First-principles data

Task: estimate the r2SCAN+D3(BJ) result for an ultrathin sheet of rhombohedral tungsten disulfide (2 layers).
Answer: cleavage energy 0.48 J m⁻²

Task: estimate the r2SCAN+rVV10 result for Cd9Al2Zn13O24 [P31m] (middle pair) (remark: doubtful: the reference from which the result counts may be unsound).
Answer: pair binding energy (negative = bound) 1.131 eV

Q: What does HSE06 give for ZnTe [P42/mnm]?
A: The enthalpy of formation is -0.57 eV atom⁻¹.
As measured, ZnTe (zincblende, F-43m) has a formation enthalpy of -120.5 kJ/mol (298 K).

Q: What does PBEsol give for Ag12InSn2 [I4/m]?
A: The enthalpy of formation is -0.04 eV atom⁻¹.

Task: estimate the r2SCAN result for Ta2Cu3Ga [P2/m].
Answer: length of lattice vector a 3.710 angstrom, unit cell dimension b 3.852 angstrom, lattice parameter c 6.312 angstrom, ρ 11.98 g cm⁻³, average distance from each atom to its closest neighbor 2.675 angstrom and Ta–neighbour distance averaged over the 12 closest atoms 2.732 angstrom

Q: What does MS1 give for a Nb-on-vanadium substitution (Nb_{V}) in nickel orthovanadate (Ni3V2O8) [Cmce] (1 in 4)?
A: The total spin magnetic moment of the cell is 12 μB and the maximum atom-resolved spin moment is 1.661 μB.

Q: What does PBEsol give for a Gd-on-Th substitution (Gd_{Th}) in ThRh4B4 [P42/nmc] (1 in 4)?
A: The DOS near EF (about ±0.4 eV) is 0.423 states/eV per atom, the spin polarization P close to the Fermi level is -0.66 %, the total spin magnetic moment of the cell is 7.031 μB and the maximum atom-resolved spin moment is 6.931 μB.

Q: What does BLYP give for Fe2Ru3Co4Ni [Pm]?
A: The magnetic moment is 1.02 μ_B/atom.

Task: estimate the HSE06 result for Zr8Ir5RhCo2 [Cm].
Answer: DOS near EF (about ±0.4 eV) 0.464 states/eV per atom

Task: estimate the r2SCAN result for the (100) face of Hf2Mo3Si4 [P21/c] (12.5 Å film).
Answer: surface energy γ 2.01 J m⁻²

Q: What does r2SCAN give for TaAg3Pt [Cm]?
A: The volume per atom is 16.7 Å³ per atom.

Task: estimate the MACE-MPA-0+D3(BJ) (machine-learned potential) result for CsCdInP2 [C2/m].
Answer: VRH shear modulus G 8.32 GPa, VRH Young's modulus 22.86 GPa, Poisson's ratio (Hill) 0.374, polycrystalline P-wave velocity 2.980 km/s, transverse elastic wave velocity in the polycrystal 1.335 km/s and Debye temperature ΘD from the average sound velocity 144.2 K

Q: What does r2SCAN give for Zr4Pd2Bi3Sb3 [Fmm2]?
A: The ρ is 9.252 g cm⁻³, the average distance from each atom to its closest neighbor is 2.949 angstrom, the length of lattice vector a is 8.013 angstrom, the unit cell dimension b is 8.093 angstrom, the lattice parameter c is 17.38 angstrom and the Sb–neighbour distance averaged over the 5 closest atoms is 3.027 angstrom.

Q: What does r2SCAN+D3(BJ) give for an ultrathin sheet of ZrTiSe4 [C2/m] (2 layers)?
A: The cleavage energy is 0.41 J m⁻².

Task: estimate the PBEsol result for La2In2Zn2TeSe5 [Pm].
Answer: electron band mass 0.28 m_e

Task: estimate the HSE12 result for the (100) surface of wurtzite-derived Mg2SbN3 [Cmc21] (15.4 Å film).
Answer: IP 5.81 eV

Task: estimate the r2SCAN result for a neutral Sb vacancy (site 3 of 3) in Ca2RhNi3Sb4 [P-4m2] (30-atom cell).
Answer: average outward displacement of the defect's nearest neighbors -0.345 angstrom and largest displacement magnitude among host-lattice atoms 0.929 angstrom

Task: estimate the r2SCAN result for Rh2CoSb [I4/mmm].
Answer: length of lattice vector a 4.028 angstrom, lattice parameter c 7.182 angstrom, ρ 11.02 g cm⁻³, average distance from each atom to its closest neighbor 2.698 angstrom and minimum distance between any two atoms 2.698 angstrom
In experiments on it, a = 4.039, c = 7.105 Å (tetragonal D022 Heusler, single crystal, diffraction).

Q: What does HLE17 give for Rb3K3Cd6As4P2 [C2/m]?
A: The electron band mass is 0.04 m_e.

Q: What does PBEsol give for a Ga-on-Hg substitution (Ga_{Hg}) in Ag2HgGeSe2Te2 [C2] (1 in 4)?
A: The calculated HOMO-LUMO gap is 0.000 eV.

Task: estimate the r2SCAN result for a (010) film of Ti5TaCo6 (about 12 Å thick ({110} on the underlying cubic axes), with Pt for the outermost Co).
Answer: magnetic moment 0.44 μ_B/atom

Q: What does r2SCAN give for a neutral Ga-on-Zr antisite defect (Ga_{Zr}) (6-fold site) in Zr4GaC3 [P63/mmc] (48-atom cell)?
A: The DOS near EF (about ±0.4 eV) is 0.222 states/eV per atom.

Task: estimate the r2SCAN result for Ba4CuAgAu8Sb6 [I-42m].
Answer: enthalpy of formation -0.64 eV atom⁻¹

Task: estimate the HSE06 result for CdHgC4N4S4 [I-4].
Answer: calculated largest gap near EF 3.602 eV and calculated HOMO-LUMO gap 3.602 eV
When it is measured, the band gap is 3.27 eV.

Task: estimate the MS-PBEl result for a Pt-on-Ag substitution (Pt_{Ag}) in Ba5Ag [P4/mmm] (1 in 4).
Answer: ΔE_sub -0.67 eV

Task: estimate the HSE06 result for Ir substituting for W in scheelite-type BaWO4 [I41/a] (1 in 4) (remark: doubtful: it includes the strain energy of another functional's geometry).
Answer: ΔE_sub 8.68 eV

Q: What does HSE06 give for a Ga-on-Si substitution (Ga_{Si}) in magnesium metasilicate ilmenite (1 in 8) (remark: doubtful: it includes the strain energy of another functional's geometry)?
A: The ΔE_sub is 6.00 eV.

Task: estimate the rVV10 result for VCl2I [Amm2].
Answer: DOS near EF (about ±0.4 eV) 0.596 states/eV per atom, spin polarization P close to the Fermi level 90.02 % and maximum atom-resolved spin moment 1.825 μB

Task: estimate the PBEsol result for the (100) face of MgAg2TiS4 [I-4] (11.3 Å film).
Answer: IP 6.12 eV

Task: estimate the rVV10 result for a Bi-on-S substitution (Bi_{S}) (next to 1 Mo and 2 Ti) in TiMo2S3Se3 [Cm] (1 in 9).
Answer: DOS near EF (about ±0.4 eV) 0.424 states/eV per atom

Task: estimate the HSE06 result for SrPO3F [P21/c].
Answer: minimum distance between any two atoms 1.503 angstrom

Task: estimate the PBEsol result for the (11-20) face of Sr2AsI [R-3m] (13.7 Å film).
Answer: IP 3.53 eV